Calculated properties

Calculations on P substituting for C in Ti2CN (space group R-3m) (1 in 7) with DFT-LDA yield a near-Fermi-level density of states (DOS, window half-width ≈ 0.4 eV) of 0.336 states/eV per atom.
Calculations on a neutral O vacancy (site 5 of 6) in Ga3AlO6 (space group Cm) (30-atom cell, from the pure elements) with LAK (remark: doubtful: it includes the strain energy of another functional's geometry) yield an E_form of 5.44 eV.
Calculations on the (10-10) surface of hcp Hf (space group No. 194) (21.9 Å film) with DFT-LDA yield a near-Fermi-level density of states (DOS, window half-width ≈ 0.2 eV) of 1.052 states/eV per atom.
With GGA-PBE, we obtain for Ga3AlN3P (space group No. 156) a near-Fermi-level density of states (DOS, window half-width ≈ 0.4 eV) of 0.062 states/eV per atom.
With revTPSS, we obtain for a sheet of Ga2TeSe (space group P63mc) (2 layers) (remark: doubtful) an ionization potential (IP) of 4.88 eV.
With DFT-LDA, we obtain for Sb2SeTe2 (space group No. 160) a calculated Eg of 0.16 eV. Measurements on Sb2SeTe2 (R-3m) find a band gap of 0.34 eV (296 K, optical transmission).
Calculations on the (110) surface of Sc2GaAlN4 (space group No. 123) (8.7 Å film) with GGA-PBEsol yield an average nearest-neighbor distance ⟨dNN⟩ of 2.069 angstrom, a vertical distance between the film's topmost and bottommost nuclei of 6.551 angstrom and a minimum interatomic distance of 1.973 angstrom.
Calculations on the (001) surface of rock-salt SnTe (15.7 Å film) with DFT-LDA yield a CBM depth below vacuum of 4.16 eV. In the lab, SnTe (cubic, Fm-3m) shows an electron affinity of 4.5 eV (298 K).